{"compound": "H2SeO3", "space_group": "P1", "system": "at 6 GPa", "method": "PBEsol+D3(BJ)", "average volume per atom [Å3/atom]": 8.5}
{"compound": "disodium trisulfide", "space_group": "Cmc2_1", "method": "r²SCAN", "electron effective mass m* [m0]": 0.52}
{"compound": "Ruddlesden-Popper Sr2TiO4", "space_group": "I4/mmm", "system": "at 15 GPa", "method": "GGA-PBEsol", "average volume per atom [Å3/atom]": 12.3, "measured": "Sr2TiO4 (I4/mmm) at ambient pressure: volume 13.58 Å³/atom (diffraction)"}
{"compound": "In6AlN5As2", "space_group": "R3m", "method": "r²SCAN", "mean density of states in a window of roughly ±0.4 eV centred on E_F [states/eV per atom]": 0.144}
{"compound": "neodymium sesquioxide", "space_group": "P-3m1", "system": "+1.5% equibiaxial strain in (0001)", "method": "PET-OMat-S (machine-learned potential)", "average volume per atom [Å3/atom]": 15.9, "measured": "unstrained Nd2O3 (P321): volume 15.35 Å³/atom (diffraction)"}
{"compound": "HfPtTe4", "space_group": "P2/m", "method": "PBE+D3(BJ)", "ΔH_f [eV/atom]": -0.47}
{"compound": "tantalum(IV) carbide", "space_group": "P3m1", "method": "DFT-LDA", "mean density of states in a window of roughly ±0.2 eV centred on E_F [states/eV per atom]": 0.698}
{"compound": "La3Si2N3O4", "space_group": "Immm", "system": "+2.25% biaxial strain in the (001) plane", "method": "PBE0", "calculated E_g [eV]": 2.99}
{"compound": "TiHfCN", "space_group": "P4/mmm", "method": "PET-OMAD-S (machine-learned potential)", "average volume per atom [Å3/atom]": 10.8}
{"compound": "Bi3Sb5", "space_group": "R3m", "system": "-0.75% equibiaxial strain in (0001)", "method": "MACE-MPA-0+D3(BJ) (machine-learned potential)", "strain energy per atom [meV/atom]": 0.554, "average in-plane stress (tensile positive) [GPa]": -0.366}
{"compound": "lead palladium oxide", "space_group": "Imma", "method": "GGA-PBE", "unit cell dimension a [Å]": 5.523, "lattice parameter b [Å]": 9.593, "unit-cell edge length c [Å]": 4.776, "density [g/cm^3]": 9.072, "mean distance to the closest neighbouring atom [Å]": 2.140, "shortest center-to-vertex distance in the O coordination polyhedron [Å]": 2.061, "measured": "a = 5.46 Å (powder XRD, on the paper's own axes)"}
{"compound": "Fe5Pt2Ni4Ag", "space_group": "Pmm2", "system": "applied [010]–[001] shear of +2.25%", "method": "vdW-DF2", "mean density of states in a window of roughly ±0.4 eV centred on E_F [states/eV per atom]": 0.776, "near-E_F spin polarization [%]": -54.19, "maximum site-projected spin moment [Bohr magnetons]": 2.853}
{"compound": "ZrS2", "system": "sheet, -1% biaxial strain in its plane", "method": "GGA-PBE", "mean distance to the closest neighbouring atom [Å]": 2.563, "out-of-plane distance between the outermost atoms [Å]": 2.931, "shortest center-to-vertex distance in the Zr coordination polyhedron [Å]": 2.563, "maximum first-shell Zr–neighbour separation r_max [Å]": 2.563}
{"compound": "BAl3N4", "space_group": "P3m1", "method": "GW (G0W0 from PBE)", "calculated lowest direct bandgap [eV]": 5.691}
{"compound": "CoNiB", "space_group": "Fmmm", "method": "PET-OMat-S (machine-learned potential)", "ΔH_f [eV/atom]": -0.26}
{"compound": "ZrSi2N4", "space_group": "R3m", "system": "+2.4% equibiaxial strain in (0001)", "method": "PET-OMat-S (machine-learned potential)", "average volume per atom [Å3/atom]": 10.8}
{"compound": "CsCl-type MnZn", "method": "GGA-PBE", "remark": "doubtful: the average over energy may be far from the value at the Fermi level itself, and can even change the other way", "mean density of states in a window of roughly ±0.4 eV centred on E_F [states/eV per atom]": 0.608}
{"compound": "Ru11Rh", "space_group": "Amm2", "system": "-1.2% biaxial strain in the (010) plane", "method": "PET-OMat-S (machine-learned potential)", "strain energy per atom [meV/atom]": 7.460, "average in-plane stress (tensile positive) [GPa]": -7.482}
{"compound": "Ti2WVO8", "space_group": "Cmmm", "method": "r2SCAN+rVV10", "remark": "not the ground state", "mean density of states in a window of roughly ±0.4 eV centred on E_F [states/eV per atom]": 0.332, "near-E_F spin polarization [%]": 58.08, "maximum site-projected spin moment [Bohr magnetons]": 1.674}
{"compound": "SnGeC4", "space_group": "P3m1", "method": "r²SCAN", "remark": "doubtful: the cell is unstable against strain in DFT", "second-order elastic constant C11 [GPa]": 38.77, "second-order elastic constant C12 [GPa]": 370.6, "second-order elastic constant C13 [GPa]": 70.55, "second-order elastic constant C33 [GPa]": 512.0, "second-order elastic constant C44 [GPa]": 75.65}
{"compound": "B3PAs2", "space_group": "Imm2", "system": "+0.8% equibiaxial strain in (100)", "method": "PET-MAD-S 1.6 (machine-learned potential)", "strain energy per atom [meV/atom]": 1.842, "average in-plane stress (tensile positive) [GPa]": 2.817}
{"compound": "CoInNi", "space_group": "P3m1", "system": "with the lattice vectors of CoAgNi", "method": "GGA-PBEsol", "mean density of states in a window of roughly ±0.4 eV centred on E_F [states/eV per atom]": 1.149, "maximum site-projected spin moment [Bohr magnetons]": 1.476}
{"compound": "rocksalt lithium chloride", "space_group": "Fm-3m", "system": "uniaxially strained by +2% along [111], zero transverse strain", "method": "HSE", "calculated lowest direct bandgap [eV]": 7.472, "measured": "unstrained LiCl (rock salt, Fm-3m): band gap 9.4 eV (mostly low-temperature values)"}
{"compound": "CaCeCuO4", "space_group": "Aem2", "system": "-1% biaxial strain in the (001) plane", "method": "MACE-MPA-0 (machine-learned potential)", "average volume per atom [Å3/atom]": 12.9}